Simulation summary

Calculations on ScMoN3 (#40) with DFT-PBEsol yield a transverse speed of sound in a polycrystal of 3.598 km/s and an elastic Debye temperature of 511.7 K.
Calculations on Y2In2AlN5 (R-3m) with DFT-HSE06 yield a lattice constant a of 3.299 Å, a lattice constant c of 39.51 Å, a density of 6.747 g/cm³ and a mean distance to the nearest neighbour of 2.296 Å.
Calculations on BaGaAlSe4 (#125) (biaxially strained by +0.75% in the (001) plane) with DFT-PBEsol yield a lowest optical phonon at the zone centre (negative if imaginary) of 32.71 cm⁻¹.
With DFT-HSE06, we obtain for B2NP (#31) (-1.5% [010] uniaxial strain) a computed band gap of 1.5 eV.
With SCAN, we obtain for NaCdAs (#187) a volume of 26 Å³/atom. Experiment gives NaCdAs (Pnma) a volume of 22.71 Å³/atom (diffraction).
Calculations on Ta3TiRh2 (P4mm) with DFT-HSE06 (remark: doubtful: the cell is unstable against strain in DFT) yield an elastic constant C11 of 205.4 GPa, an elastic constant C12 of 299.2 GPa, an elastic constant C13 of 193.6 GPa, an elastic constant C33 of 239.2 GPa and an elastic constant C44 of 103.0 GPa.
Calculations on Sc2HfIr2 (#164) (+0.75% [11-20] uniaxial strain) with DFT-r2SCAN yield a lattice constant a of 4.477 Å, a lattice constant c of 5.660 Å, a density of 10.98 g/cm³, a mean distance to the nearest neighbour of 2.753 Å, a shortest distance from Sc to its first shell of neighbours of 2.783 Å and a longest distance from Sc to its first shell of neighbours of 3.249 Å.
Calculations on calcium oxide (#194) (biaxially strained by +1.5% in the (0001) plane) with HISS yield a computed smallest direct gap of 5.798 eV. Measurements on unstrained CaO (NaCl type, Fm-3m) find a smallest direct gap of 6.88 eV (single crystal, 2 K, direct gap at X point).
Calculations on Hf2Ru (#164) with MACE-MPA-0 (machine-learned potential) yield a lowest optical phonon at the zone centre (negative if imaginary) of 84.64 cm⁻¹.
Calculations on Rb2CuBr3Cl (Amm2) with DFT-HSE06 (remark: not the ground state; doubtful) yield an electron effective mass of 1.41 m_e.
Calculations on MgAg2SiS4 (#121) (at p = 1 GPa) with DFT-r2SCAN yield a volume of 21 Å³/atom.
Calculations on gahnite (zinc aluminate) (-1.5% (001) biaxial strain, out-of-plane dimension fixed) with DD-PBE0 yield a computed band gap of 7.4 eV.